Crystal; Symmetry; System; Method; Remark; Result; expt.
MoAsF; R3m; 2D form, 1-layer slab; DFT-PBE; -; computed smallest direct gap 1.450 eV; -
hexagonal close-packed nickel(0001) slab; -; d_slab = 12.1 Å; vdW-DF-C09; doubtful: it includes the strain energy of another functional's geometry; specific surface energy 2.74 J/m²; Ni (Fm-3m): mean surface energy 2.28 J/m² (solid-vapor surface)
Nb2W2Mo; Cm; Zr substituting for Nb (8-fold site), 10% Zr; TPSS; -; D(E) averaged from about 0.4 eV below to about 0.4 eV above EF 0.588 states/eV per atom; -
SnSi2; P3m1; neutral Si-on-Sn antisite (site 2 of 4), 36-atom cell; DFT-r2SCAN; -; "average outward movement of the atoms coordinating the defect site -0.175 Å; largest host-atom relaxation distance 0.186 Å"; -
B4N3As; P3m1; point defect C_{N} (site 2 of 3), with 16.7% carbon; DFT-PBEsol; -; "unit cell dimension a 2.704 Å; lattice constant c 10.46 Å; average bond length at the dopant site (4 nearest neighbors) 1.589 Å; relative change in volume per atom 11.08 %"; -
Cs2NaAgF6; I4/mmm; -; AM05; doubtful: it includes the strain energy of another functional's geometry; energy relative to the composition-weighted average of CsAgF3 and CsNaF3 in their I4/mcm forms -148.9 meV atom⁻¹; -
MgZnSi2O6; I222; -; PBE0; -; computed Eg 6.59 eV; -
YAl3O6; R3; -; DFT (LDA); -; volume per atom 9.3 Å³/atom; -
TaNbRu2(110) slab; P4/mmm; d_slab = 6.5 Å; DFT-r2SCAN; -; D(E) averaged from about 0.2 eV below to about 0.2 eV above EF 0.731 states/eV per atom; -
Fe3Co2Ni; P4/mmm; (110) surface, 4.1 Å film; DFT-PBEsol; -; WF 4.66 eV; -
Ge4STe3; Cm; -; DFT-r2SCAN; -; "unit cell dimension a 11.97 Å; b 8.113 Å; lattice constant c 4.412 Å"; -
AlGa2PAs2; P1; -; GFN1-xTB (tight binding); -; bulk modulus B0 44 GPa; -
TaNbC2(110) slab; P4/mmm; d_slab = 6.7 Å; rev-vdW-DF2; doubtful; D(E) averaged from about 0.2 eV below to about 0.2 eV above EF 0.410 states/eV per atom; -
silica(110) slab; I-4; d_slab = 18.8 Å; HSE06@PBE; -; computed Eg 5.60 eV; bulk SiO2 (amorphous, fused silica): band gap 9.0 eV (298 K)
HZO(100) slab; I-4m2; d_slab = 6.0 Å; optB88-vdW; -; VBM depth below vacuum 6.71 eV; -
PtInGa(110) slab; F-43m; d_slab = 8.8 Å; DFT-PBE; doubtful; D(E) averaged from about 0.2 eV below to about 0.2 eV above EF 0.431 states/eV per atom; -
Si3GeSn2; P3m1; neutral Si interstitial, 24-atom cell; DFT-PBE; -; largest host-atom relaxation distance 1.361 Å; -
CdMgBr2I2; Pmm2; point defect Te_{I} (next to 2 Cd), site fraction 1/8; r2SCAN+D3(BJ); -; "total spin moment ms of the cell 1 μ_B; largest local magnetic moment (spin contribution) 0.480 μ_B"; -
silver gallium oxide; P3m1; -; DFT-PBE; -; computed Eg 0.00 eV; AgGaO2 (R-3m): optical gap 2.38 eV (optical onset)
In3AlO6; Cm; -; HSE06@PBE; -; computed Eg 3.11 eV; -
VMoB4; Pmmm; neutral V-on-Mo antisite, 24-atom cell, from the pure elements; PET-OMat-S (machine-learned potential); -; formation enthalpy -1.32 eV; -
AuTl2; I4/mcm; point defect C_{i}⁰, 24-site supercell, μ_Tl at the Tl-rich limit; DFT-PBEsol; -; formation enthalpy 3.75 eV; -
CsRb3WSeO6; P3; -; DFT-PBE; doubtful: it includes the strain energy of another functional's geometry; enthalpy of formation -1.60 eV/atom; -
TiPdSi2; Pmc21; (010) surface, 9.5 Å film; DFT-PBEsol; -; WF 4.71 eV; -